Computed values

1. GaMoOBr₄ (C2, monoclinic), same cell size and shape as MoGaOCl₄: r²SCAN+rVV10 highest spin magnetic moment among all atomic sites 0.831 μ_B
2. C2CuN2S2 (P21/c): r²SCAN+D3(BJ) highest spin magnetic moment among all atomic sites 0.515 μ_B [expt.: C2CuN2S2 (P-1): ordered moment 0.3 μB (for Cu, at 1.4 K, by neutron diffraction, on a powder)]
3. OsNaF₆ (R3̄m, rhombohedral): vdW-DF-C09 highest spin magnetic moment among all atomic sites 2.013 μ_B
4. FeCuI₄ (I4̄, tetragonal): PBEsol (remark: not the ground state) highest spin magnetic moment among all atomic sites 3.472 μ_B
5. VZrHf₂N₄ (Pmmm, orthorhombic): HSE06 highest spin magnetic moment among all atomic sites 2.248 μ_B
6. TbNaO₂ (I4₁/amd, tetragonal): HSE06 highest spin magnetic moment among all atomic sites 5.882 μ_B
7. chromium(III) sulfide (R3̄c, rhombohedral): HSE06 highest spin magnetic moment among all atomic sites 3.073 μ_B [expt.: Cr2S3 (β, R-3): ordered moment 1.36 μB (for Cr, 4.2 K, Cr II site)]
8. NiCs₂F₅ (P4/mmm, tetragonal), uniaxial [001] strain of -3.6%, laterally clamped: PBEsol+U highest spin magnetic moment among all atomic sites 2.195 μ_B
9. SrCrF6 (P312), on the lattice of SrMoF6: HISS highest spin magnetic moment among all atomic sites 1.741 μ_B
10. Mn₂BaAs₂O (P4/mmm, tetragonal): HSE06 highest spin magnetic moment among all atomic sites 4.116 μ_B
11. CuAgF₆ (P312, trigonal): AM05+U (remark: doubtful: the cell isn't fully relaxed) highest spin magnetic moment among all atomic sites 0.914 μ_B
12. RuLaBa₂O₆ (R3̄, rhombohedral), under uniaxial strain of +2% in the [0001] direction: PBEsol (remark: not the ground state) highest spin magnetic moment among all atomic sites 1.669 μ_B, strain energy per atom 1.752 meV atom⁻¹, longitudinal stress in uniaxial tension (+) or compression (−) 1.720 GPa [expt.: unstrained RuLaBa2O6 (P-1): ordered moment 1.96 μB (powder, for Ru, neutron diffraction)]
13. VNbCuO₆ (P1, triclinic): PBEsol+U highest spin magnetic moment among all atomic sites 0.732 μ_B, direction-averaged hole mass mh (harmonic mean) 1.986 m_0
14. Cu₂BeMgF₈ (P1̄, triclinic): MS2 highest spin magnetic moment among all atomic sites 0.810 μ_B
15. Ag₃Ni₂ (R3̄m, rhombohedral): rVV10 (remark: doubtful) highest spin magnetic moment among all atomic sites 0.226 μ_B
16. Mg₂CuAs₂O₈ (P1̄, triclinic): PBEsol+SOC highest spin magnetic moment among all atomic sites 0.607 μ_B, largest absolute orbital contribution to an atom's magnetic moment 0.095 μ_B
17. MnPtF6 (R-3): r²SCAN+rVV10 highest spin magnetic moment among all atomic sites 4.359 μ_B
18. Sc₂MnS₂Se₂ (P1, triclinic): PBEsol+SOC highest spin magnetic moment among all atomic sites 4.212 μ_B, largest absolute orbital contribution to an atom's magnetic moment 0.009 μ_B
19. Rb2V2BrCl5 (Amm2): PBEsol (remark: not the ground state; doubtful) highest spin magnetic moment among all atomic sites 1.885 μ_B, enthalpy of mixing ΔH_mix from the P63/mmc end members RbVBr₃ and RbVCl₃ 2.069 meV atom⁻¹
20. Cd2MnI6 (P-31m): HLE17 highest spin magnetic moment among all atomic sites 4.554 μ_B
21. Ag2CoSnS4 (I-42m), -1.6% biaxial strain in the (100) plane: r²SCAN+rVV10 highest spin magnetic moment among all atomic sites 2.425 μ_B
22. Ba2SrRuO6 (R-3): HISS (remark: not the ground state) highest spin magnetic moment among all atomic sites 1.257 μ_B
23. Na2AuCoO4 (Cm), +1.5% biaxial strain in the (100) plane: WC highest spin magnetic moment among all atomic sites 1.526 μ_B
24. pyrochlore V₂Lu₂O₇ (Fd3̄m, cubic), uniaxial [110] strain of +2.4%, laterally clamped: HSE06 highest spin magnetic moment among all atomic sites 0.886 μ_B, strain energy per atom 6.560 meV atom⁻¹, longitudinal stress in uniaxial tension (+) or compression (−) 7.707 GPa [expt.: unstrained V2Lu2O7 (Fd-3m): ordered moment 0.95 μB (powder, for V, 5 K, SQUID saturation moment per V)]
25. VPtSSe3 (Pm): HSE12s highest spin magnetic moment among all atomic sites 1.280 μ_B
26. manganese gallium selenide (I4̄, tetragonal): r²SCANh highest spin magnetic moment among all atomic sites 4.437 μ_B [expt.: ordered moment 4.8 μB (for Mn, neutron powder diffraction at 4.2 and 3 K)]
27. NbCrSr₂O₆ (C2/m, monoclinic), under uniaxial strain of +2% in the [010] direction: BEEF-vdW (remark: not the ground state) highest spin magnetic moment among all atomic sites 2.680 μ_B
28. NiNa₂Br₅ (I4mm, tetragonal): PBEsol highest spin magnetic moment among all atomic sites 0.649 μ_B
29. MoVF₆ (R3̄, rhombohedral): PBEsol+SOC highest spin magnetic moment among all atomic sites 2.407 μ_B, largest absolute orbital contribution to an atom's magnetic moment 0.091 μ_B
30. SnMn₂S₄ (Cmmm, orthorhombic), shear strain of +0.75% between the [010] and [100] directions: OFR2 highest spin magnetic moment among all atomic sites 4.287 μ_B
31. CsLiMnTe2 (I-4m2), +1.6% biaxial strain in the (001) plane: WC (remark: not the ground state) highest spin magnetic moment among all atomic sites 4.353 μ_B
32. GdSiO (C2/m, monoclinic): PBEsol highest spin magnetic moment among all atomic sites 6.800 μ_B